DFT results

We ran DFT (LDA) on Cu2ZrP2 in P-3m1 (+0.8% equibiaxial strain in (0001)) and found that its density of electronic states g(E) within roughly 0.2 eV on either side of the Fermi level is 0.135 states/eV per atom, its strain energy Es is 1.646 meV atom⁻¹ and its mean in-plane stress (negative in compression) is 2.213 GPa. We ran GFN1-xTB (tight binding) on TiMoSe4 in P-6m2 (under +2.25% shear between [0001] and [11-20]) (remark: doubtful: it relaxed to a cell whose proportions differ from the given one's by over 8%) and found that its density of electronic states g(E) within roughly 0.2 eV on either side of the Fermi level is 0.325 states/eV per atom, its strain energy Es is -0.098 meV atom⁻¹ and its τ is -0.076 GPa. When L10 FeNi in P4/mmm is calculated with LDA (VWN), the density of electronic states g(E) within roughly 0.2 eV on either side of the Fermi level is 0.685 states/eV per atom, the mean carrier speed at the Fermi energy is 4.305 10⁵ m/s, the spin polarization around the Fermi energy is -39.53 % and the maximum site-projected spin moment is 2.593 Bohr magnetons. Experimentally, FeNi (alloy, Fm-3m) has an ordered moment of 2.6 μB (for Fe, neutron diffuse scattering). When ordered Sn0.25Ge0.75 in P-4m2 is calculated with DFT (LDA), the density of electronic states g(E) within roughly 0.2 eV on either side of the Fermi level is 0.034 states/eV per atom. We ran DFT-PBEsol on Sr2BiNbO6 in P4/mmm and found that its density of electronic states g(E) within roughly 0.2 eV on either side of the Fermi level is 0.129 states/eV per atom. When CuCl2 in P4/mmm is calculated with DFT (LDA) (remark: doubtful), the density of electronic states g(E) within roughly 0.2 eV on either side of the Fermi level is 0.738 states/eV per atom. We ran TPSS on In2GaAlSe6 in R3 (remark: doubtful) and found that its density of electronic states g(E) within roughly 0.2 eV on either side of the Fermi level is 0.010 states/eV per atom. We ran vdW-DF-cx on SnPtSe4 in P-3m1 (+0.75% biaxial strain in the (0001) plane) and found that its density of electronic states g(E) within roughly 0.2 eV on either side of the Fermi level is 0.155 states/eV per atom, its strain energy Es is 1.174 meV atom⁻¹ and its mean in-plane stress (negative in compression) is 0.905 GPa. When LaSnRuTiO6 in F-43m is calculated with DFT-PBE, the density of electronic states g(E) within roughly 0.2 eV on either side of the Fermi level is 0.322 states/eV per atom, the spin polarization around the Fermi energy is -73.49 % and the maximum site-projected spin moment is 0.760 Bohr magnetons. When Pb2HgSn2Te5 in P4mm (+2% equibiaxial strain in (001)) is calculated with SCAN (remark: doubtful: the k-mesh, or the interpolation on it, may be too coarse), the density of electronic states g(E) within roughly 0.2 eV on either side of the Fermi level is 0.361 states/eV per atom. When IrCoNiSi6 in I4mm (-3% equibiaxial strain in (001)) is calculated with DFT-PBE, the density of electronic states g(E) within roughly 0.2 eV on either side of the Fermi level is 0.262 states/eV per atom, the strain energy Es is 11.84 meV atom⁻¹ and the mean in-plane stress (negative in compression) is -4.729 GPa. When CuGa2 in Amm2 (1.5 GPa) is calculated with DFT-PBE (remark: doubtful), the density of electronic states g(E) within roughly 0.2 eV on either side of the Fermi level is 0.321 states/eV per atom. When PdNiGeSi in P21/m (+4.5% (001) biaxial strain, out-of-plane dimension fixed) is calculated with DFT-PBE, the density of electronic states g(E) within roughly 0.2 eV on either side of the Fermi level is 0.382 states/eV per atom, the strain energy Es is 51.06 meV atom⁻¹ and the mean in-plane stress (negative in compression) is 11.14 GPa. We ran DFT-PBEsol on ordered Ga0.5Al0.5Bi in P3m1 (+2% equibiaxial strain in (0001)) (remark: doubtful) and found that its density of electronic states g(E) within roughly 0.2 eV on either side of the Fermi level is 0.055 states/eV per atom. When NiAl5 in C2/m (+3% equibiaxial strain in (001)) is calculated with DFT-r2SCAN, the density of electronic states g(E) within roughly 0.2 eV on either side of the Fermi level is 0.382 states/eV per atom and the mean in-plane stress (negative in compression) is 4.718 GPa. We ran DFT-PBEsol on TiCoGa5 in P4/mmm (3 GPa) and found that its density of electronic states g(E) within roughly 0.2 eV on either side of the Fermi level is 0.410 states/eV per atom. We ran DFT-r2SCAN on ordered Ni2Ge0.5Si0.5 in P-6m2 (7.5 GPa) and found that its density of electronic states g(E) within roughly 0.2 eV on either side of the Fermi level is 0.532 states/eV per atom. When ordered Hf0.5Ti0.5Ge in Cmmm (lattice fixed to that of HfTiSi2) is calculated with DFT-PBE, the density of electronic states g(E) within roughly 0.2 eV on either side of the Fermi level is 0.439 states/eV per atom and the mean carrier speed at the Fermi energy is 4.124 10⁵ m/s. We ran DFT-PBEsol on ordered W0.25Mo0.75 in P2/m and found that its density of electronic states g(E) within roughly 0.2 eV on either side of the Fermi level is 0.568 states/eV per atom, its mean carrier speed at the Fermi energy is 7.177 10⁵ m/s, its polycrystalline shear modulus in the Voigt-Reuss-Hill approximation is 133.3 GPa, its polycrystalline Young's modulus (Hill) is 347.2 GPa, its Voigt-Reuss-Hill Poisson ratio ν_VRH is 0.302 and its aggregate compressional wave velocity VP is 6.090 km s⁻¹. When AuScSe2 in I41/amd is calculated with DFT-PBE, the density of electronic states g(E) within roughly 0.2 eV on either side of the Fermi level is 0.261 states/eV per atom. When half-Heusler IrMnSb (uniaxial strain ∥ [001]: +1.2%) is calculated with DFT-PBEsol, the density of electronic states g(E) within roughly 0.2 eV on either side of the Fermi level is 0.439 states/eV per atom, the mean carrier speed at the Fermi energy is 4.241 10⁵ m/s, the spin polarization around the Fermi energy is 64.28 %, the maximum site-projected spin moment is 3.209 Bohr magnetons, the strain energy Es is 0.900 meV atom⁻¹ and the σ_uniaxial (tensile > 0) is 1.285 GPa. When cubic Laves phase LaPt2 is calculated with DFT-PBEsol, the density of electronic states g(E) within roughly 0.2 eV on either side of the Fermi level is 0.365 states/eV per atom. When ordered Si0.5Ge0.5 in P63/mmc is calculated with DFT-PBEsol, the density of electronic states g(E) within roughly 0.2 eV on either side of the Fermi level is 0.370 states/eV per atom and the mean carrier speed at the Fermi energy is 11.30 10⁵ m/s. We ran PBE+D3 on LuIn3 in Pm-3m (-3.6% (001) biaxial strain, out-of-plane dimension fixed) and found that its density of electronic states g(E) within roughly 0.2 eV on either side of the Fermi level is 0.421 states/eV per atom, its strain energy Es is 27.25 meV atom⁻¹ and its mean in-plane stress (negative in compression) is -5.878 GPa.